DFT results

Q: What does r²SCAN give for LiSr2AuO4 (P4/mmm, no. 123)?
A: The cell volume per atom is 14.0 Å3/atom.

Task: estimate the SevenNet-0 (machine-learned potential) result for Sr4Hf3RuO12 (P4/mmm).
Answer: cell volume per atom 13.8 Å3/atom

Q: What does PET-OMat-S (machine-learned potential) give for AlB2-type chromium diboride?
A: The cell volume per atom is 7.6 Å3/atom.
In the lab, it shows a volume of 7.82 Å³/atom (diffraction).

Task: estimate the GGA-PBEsol result for CoPtNi3Al5 (I4/mmm, no. 139).
Answer: cell volume per atom 12.2 Å3/atom

Task: estimate the GGA-PBEsol result for Cs2HfF4Br2 (C2/m, no. 12).
Answer: cell volume per atom 27.7 Å3/atom

Task: estimate the GGA-PBEsol result for ZrIrSi (P-62m, no. 189).
Answer: cell volume per atom 16.3 Å3/atom

Q: What does SevenNet-l3i5 (machine-learned potential) give for Sc3RhCo2Ge3 (Amm2, no. 38)?
A: The cell volume per atom is 15.8 Å3/atom.

Task: estimate the EAM (force field) result for Ag7Al (I4/mmm).
Answer: cell volume per atom 17.0 Å3/atom